| crystal | space group | system | method | remark | result | observed |
|---|---|---|---|---|---|---|
| WMoCo6 | P-6m2 | - | r2SCAN | doubtful | atomic volume 11.4 Å³ per atom | - |
| ζ-FeZn<sub>13</sub> | - | -1% equibiaxial strain in (001) | MACE-MPA-0 (machine-learned potential) | - | atomic volume 14.4 Å³ per atom | unstrained FeZn13 (C2/m): volume = 14.66 Å³/atom (293 K, diffraction) |
| Sb | R-3m | started as P21/m | PBEsol+D3(BJ) | doubtful: it includes the strain energy of another functional's geometry | E − E(Pm-3m) 9.76 meV atom⁻¹ | - |
| Cs<sub>4</sub>SnTeS<sub>3</sub> | No. 8 | Cm chemical order, 50% hetero-pairs | LDA | - | calculated bandgap 1.63 eV | - |
| In<sub>3</sub>Al<sub>4</sub>P<sub>3</sub>As<sub>4</sub> | No. 160 | pressure: 4.5 GPa | GFN1-xTB (tight binding) | - | atomic volume 22.1 Å³ per atom | - |
| SnC2O6 | C222 | - | HSE06@PBE | - | calculated bandgap 4.28 eV | - |
| WMo<sub>2</sub>N<sub>3</sub> | No. 8 | - | optB88-vdW | doubtful: it includes the strain energy of another functional's geometry | configurational energy relative to the ordered C2/m structure containing 33% unlike pairs 0.150 meV atom⁻¹ | - |
| HfP | P63/mmc | on the lattice of TiP | RPBE | doubtful: the average over energy may be far from the value at the Fermi level itself, and can even change the other way | density of states within about 0.2 eV of the Fermi energy 0.218 states/eV per atom | - |